Computed values

* Hf4CN3 (Pm-3m): anisotropic Eliashberg theory in PBEsol Tc (aniso. Eliashberg) 3.4 K
* LuCuTeSe (P21/m): r2SCAN volume per atom 25.6 Å³/atom
* LiMg (Fd-3m): r2SCAN K0 26 GPa
* Cu3Au-type Pt3Pb, wavelength: 633, thickness: 10: r2SCAN, for the best-conducting or the mean polarisation (remark: above a zero of ε1 at 0.31 eV that is too damped to count) lowest plasmon energy for the most conductive or the average polarisation 21.84 eV
* PdTe4Se3 (R-3m): r2SCAN+rVV10 total magnetic moment per atom 0.00 μ_B/atom
* Pb2PoSe (R-3m): derived from perturbation theory for the dielectric response (r2SCAN) refractive index for light polarised along the slowest principal axis 5.06, average Born effective charge of Pb 5.63 e
* BaCuAg (Pmma): r2SCAN formation energy -0.13 eV per atom
* Cd2SbSe2I3 (R3m): r2SCAN total magnetic moment per atom 0.00 μ_B/atom
* LiSrIrH6 (F-43m): at 0 K, LDA largest clamped electro-optic coefficient 2.83 pm/V, maximum clamped electro-optic figure of merit n³r 24.6 pm/V, largest clamped electro-optic figure of merit n³r/ε with ε along the field 1.66 pm/V
* fluorite-type AuGa2: linear response in PBEsol electron-phonon coupling strength 0.52; vs lab value: electron–phonon coupling constant = 0.442 (fluorite, single crystal, by McMillan's formula, from measured Tc, assuming mu* = 0.1)
* iridium oxide (P42/mnm): vdW-DF3-opt2 volume per atom 10.7 Å³/atom; vs lab value: volume = 10.68 Å³/atom (diffraction)
* zeta-Nb4C3: r2SCAN hyperbolic window width ΔE 0.00 eV, C* (CIE L*C*h) 3, CIE L* 79, a* (redness/greenness) -1, colour coordinate b* 2, lowest plasma energy ħω_p over all polarisations 2.64 eV
* RhPb2 (I4/mmm): r2SCAN highest magnetic moment on any atom 0.40 μ_B, saturation magnetisation μ_0M_s 0.07 T, absolute value of the spin polarization at EF 6 %, energy gain of the FM state over the most stable alternative spin configuration 6 meV per magnetic atom
* SrPbAlNbO6 (P42/mmc): HSE06 theoretical VBM–CBM gap 3.66 eV
* BaCuIn6 (P4/mmm): r2SCAN, for the best-conducting or the mean polarisation lowest plasmon energy for the most conductive or the average polarisation 10.96 eV
* KTlC4 (P-3m1): r2SCAN density 4.23 g cm⁻³, E_hull (compound itself excluded from the hull) -11 meV per atom, total DOS at the Fermi energy 0.21 per eV per atom